DFT results

1. MgCd3Hg2Te6 (P3m1), +3.6% uniaxial strain along [1-100], other dimensions held: GGA-PBEsol energy relative to the unstrained cell 7.947 meV/atom, uniaxial stress, positive in tension 2.006 GPa
2. Zr3Nb5Pd2 (Amm2): GGA-PBEsol density of states within about 0.4 eV of the Fermi level 1.169 states/eV per atom, highest zone-centre vibration of the computed cell 220.2 cm⁻¹
3. Ag3Zn5 intermetallic (Cmmm, orthorhombic): GGA-PBEsol density of states within about 0.2 eV of the Fermi level 0.250 states/eV per atom
4. magnesium selenide (MgSe) (P4_2/mnm, tetragonal), (100)-plane biaxial strain: +1.6%, cell clamped out of plane: evGW@r²SCAN theoretical band gap 4.75 eV; vs measured: unstrained MgSe (zinc blende, F-43m): band gap 4.05 eV (300 K)
5. LuO2 (C2/m): r²SCAN bulk modulus 174 GPa
6. AuInGeO4 (I-4), on the lattice of AgInGeO4: HSE06 (remark: doubtful) theoretical smallest direct gap 1.457 eV
7. SnGeO2 (P4mm, tetragonal): r²SCAN+rVV10 theoretical band gap 0.70 eV
8. barium strontium ruthenium selenide Ba2SrRuSe6 (I4/m, tetragonal): SevenNet-l3i5 (machine-learned potential) (remark: without LO-TO splitting) top optical phonon 201 cm-1
9. Mg2SeTe (P4/mmm): r²SCAN lowest optical phonon at the zone centre (negative if imaginary) 32.15 cm⁻¹
10. barium hexafluoroplumbate (BaPbF6) (R-3m, rhombohedral): MACE-MPA-0 (machine-learned potential) volume 17.0 Å³/atom; vs measured: volume 15.08 Å³/atom (diffraction)
11. Na2MoO2S2 (C2/c, monoclinic): r²SCAN lowest optical phonon at the zone centre (negative if imaginary) 42.55 cm⁻¹
12. Zr3GeO8 (I-42m, tetragonal): r²SCAN lowest optical phonon at the zone centre (negative if imaginary) 133.5 cm⁻¹, mean lattice thermal conductivity at 300 K 4.644 W/(m K), lattice thermal conductivity along the c axis at 300 K 4.261 W/(m K), mean lattice thermal conductivity at 300 K with a single isotope of each element 4.672 W/(m K)
13. hafnium zirconium nickel boride HfZrNi4B4 (Cmmm, orthorhombic): HSE12s volume 10.1 Å³/atom
14. indium aluminum gallium oxide InAlGa2O6 (Cm, monoclinic): GGA-PBEsol static permittivity 11.2
15. CsGeSbCl6 (P312, trigonal), fixed CsGeSbBr6 cell: HSE06 theoretical smallest direct gap 3.616 eV
16. Ca2PdNiZn (Imm2), -1.5% biaxial strain in the (001) plane: PET-OMat-S (machine-learned potential) energy relative to the unstrained cell 2.491 meV/atom, mean in-plane stress, positive in tension -1.308 GPa
17. HfZrCo2Zn (Imm2), +0.75% uniaxial strain along [010]: MACE-MPA-0 (machine-learned potential) lowest optical phonon at the zone centre (negative if imaginary) 107.0 cm⁻¹
18. Ba2MgIn3 intermetallic (Cm, monoclinic), (001) in-plane biaxial strain of +0.75%: r²SCAN (remark: doubtful: two programs disagree under PBEsol) longest distance from Ba to its first shell of neighbours 4.431 Å
19. Ni5GeAs (P4/mmm, tetragonal): optB86b-vdW volume 12.1 Å³/atom
20. TeS2 (C2): HSE06+D3(BJ) theoretical band gap 1.89 eV
21. K2PdF3Cl (Amm2, orthorhombic): HSE06 volume 20.8 Å³/atom
22. calcium metagermanate perovskite (Pnma, orthorhombic), -0.5% [001] uniaxial strain: r²SCAN lattice constant a 5.291 Å, lattice constant b 7.462 Å, lattice constant c 5.235 Å, density 5.165 g/cm³, mean distance to the nearest neighbour 1.983 Å, shortest distance from O to its first shell of neighbours 1.898 Å; vs measured: CaGeO3 (Pnma): a = 5.27, b = 7.447, c = 5.261 Å (single crystal, 295 K, single-crystal X-ray diffraction, on the paper's own axes); unstrained CaGeO3 (perovskite, Pnma): density 5.17 g/cm³
23. Ga4BP4Sb (R3m), at 12 GPa: PET-OMAD-S (machine-learned potential) volume 17.5 Å³/atom
24. calcium aluminum titanium oxide CaAl2TiO6 (R3, rhombohedral): MS-PBEl volume 10.1 Å³/atom